- Ba2TlSbO6 (I4/m): SevenNet-0 (machine-learned potential) (remark: doubtful: the cell is unstable against strain in DFT) incompressibility 112 GPa
- zinc-blende GaSb (F-43m), at p = 3 GPa: PET-OMAD-S (machine-learned potential) incompressibility 62 GPa [observed: GaSb (F-43m) at ambient pressure: bulk modulus = 57 GPa]
- Hf2N2S (Immm): DFT (PBEsol) incompressibility 146 GPa
- Ru2CoPtNi2Al6 (I4mm): SevenNet-0 (machine-learned potential) incompressibility 180 GPa